{"compound": "MgK2GeS4", "space_group": "C2", "system": "(100) surface, film 7.1 angstroms in thickness", "method": "HSE06", "computed energy band gap [eV]": 3.85}
{"compound": "zircon-type scandium vanadate", "lab value": "volume = 11.79 Å³/atom (296 K, diffraction)", "method": "r²SCAN", "volume [Å3/atom]": 11.7}